First-principles data

When YFrO2 (#194) is calculated with PBEsol, the computed lowest direct band-gap energy E_dir is 2.910 eV.

We ran PET-OMat-S (machine-learned potential) on ordered Sr0.5Ca0.5Se3 (#81) (remark: without LO-TO splitting) and found that its highest phonon wavenumber at q = 0 (without LO–TO splitting) is 241 cm^-1.

When ordered CsSnTe2.5S0.5 (#1) is calculated with PBEsol, the mean atomic volume is 39.4 Å3/atom.

We ran PBEsol on ZnPd2Sc3 (#123) and found that its mean density of states in a window of roughly ±0.2 eV centred on E_F is 0.645 states/eV per atom.

When Cd2MgTe3 (#156) is calculated with HSE06, the computed lowest direct band-gap energy E_dir is 1.909 eV.

When CaSrAsBr (#160) is calculated with PBEsol, the ε_s is 13.4.

When CdHg5S4Te2 (P3m1) (+3% uniaxial strain along [11-20], other dimensions held) is calculated with PET-MAD-S 1.6+D3(BJ) (machine-learned potential) (remark: without LO-TO splitting), the highest phonon wavenumber at q = 0 (without LO–TO splitting) is 270 cm^-1.

We ran DD-PBE0 on SnZnK2Te4 (#121) and found that its computed E_gap is 1.44 eV.

We ran rVV10 on HfPbSe3Te (P3m1) and found that its mass density is 7.226 g/cm^3, its average nearest-neighbor distance ⟨d_NN⟩ is 2.832 Å, its a-axis length is 3.976 Å, its c-axis length is 12.59 Å and its mean Pb-site bond distance (CN = 6) is 2.873 Å.

When Mg2CuAlSe4 (I-42m) is calculated with r2SCAN+D4+SOC, the effective mass of electrons is 0.18 m0.

When CdCaO2 (#152) is calculated with HSE06, the enthalpy of formation is -1.90 eV/atom.

We ran SCAN+rVV10 on Nb2Ti3Mn (R-3m) and found that its mean density of states in a window of roughly ±0.2 eV centred on E_F is 0.762 states/eV per atom.

We ran SCAN on Zn2PdRu (#225) and found that its mean density of states in a window of roughly ±0.2 eV centred on E_F is 0.634 states/eV per atom and its average electron speed at the Fermi level is 5.314 10⁵ m/s.

When ZnK4Sb2 (#166) (-1% (10-10) biaxial strain) is calculated with HSE06, the computed E_gap is 1.46 eV.

We ran SevenNet-0+D3(BJ) (machine-learned potential) on TiSiO4 (titanium orthosilicate) (#20) and found that its mean atomic volume is 20.7 Å3/atom.

When AlBP2 (P3m1) (at 10 GPa) is calculated with r2SCAN, the mean atomic volume is 14.7 Å3/atom.

When CaAl2O4 (Fd-3m) is calculated with r2SCAN+D3(BJ), the ε_s is 9.4.

When SnZnTi2 (#119) is calculated with PET-OMat-S (machine-learned potential), the shear modulus (VRH average) is 41.27 GPa, the Young's modulus E in the Hill approximation is 109.5 GPa, the elastic modulus C11 is 149.6 GPa, the elastic modulus C12 is 128.0 GPa, the elastic modulus C13 is 52.97 GPa and the elastic modulus C33 is 183.7 GPa.

We ran PBEsol+D3 on KGeP (#186) and found that its effective mass of electrons is 0.29 m0.

When PdRhO2 (#166) (uniaxially strained by -2% along [11-20]) is calculated with PBEsol, the mean atomic volume is 11.7 Å3/atom.

We ran r2SCAN+D3(BJ) on RhLiCs2F6 (#164) and found that its computed E_gap is 2.88 eV.

When TaTlSr2O6 (#225) is calculated with r2SCAN, the enthalpy of formation is -2.60 eV/atom.

When Ti6BSi2 (P-62m) is calculated with MACE-MPA-0 (machine-learned potential), the mean atomic volume is 14.6 Å3/atom. As measured, it has a volume of 14.86 Å³/atom (diffraction).

We ran PBEsol+DMFT on paramontroseite vanadium dioxide (#62) (+2% equibiaxial strain in (001), other strain components zero) and found that its maximum dynamically screened moment of a d shell in the paramagnetic state is 0.755 μB, its maximum instantaneous local moment of a d shell is 1.583 μB and its quasi-particle mass in units of the bare band mass is 2.258.

When Ru6WTa (#123) is calculated with PBEsol, the elastic modulus C33 is 472.4 GPa, the elastic modulus C44 is 213.3 GPa, the Poisson's ratio from the Hill-averaged bulk and shear moduli is 0.280, the longitudinal sound speed in the polycrystalline material is 6.164 km s⁻¹, the S-wave velocity of the polycrystalline material is 3.410 km s⁻¹ and the Debye temperature from elastic wave velocities is 468.1 K.

When TiN (titanium mononitride) (#194) (wurtzite starting geometry) is calculated with HSE06, the computed E_gap is 0.00 eV. In the lab, TiN (phase not stated) shows a band gap of 0 eV (metallic, no gap).

When AlZnBSe4 (#82) is calculated with r2SCAN, the ε_s is 8.5.

We ran PBEsol on TlCuMg4 (#97) and found that its mean atomic volume is 20.8 Å3/atom.

We ran PBEsol on NbHfLaO6 (#163) (+1% equibiaxial strain in (0001), other strain components zero) (remark: without LO-TO splitting) and found that its highest phonon wavenumber at q = 0 (without LO–TO splitting) is 694 cm^-1.

We ran HSE06 on ordered Mg0.75Cd0.25S0.25Se0.25Te0.5 (#8) and found that its enthalpy of formation is -1.09 eV/atom.

When Nb2TaHfC2 (#156) (in the TiTaNb2C2 lattice) is calculated with HSE06, the computed E_gap is 0.00 eV.

When TaHfScO6 (#102) is calculated with BEEF-vdW (remark: doubtful: it includes the strain energy of another functional's geometry), the enthalpy of formation is -3.34 eV/atom.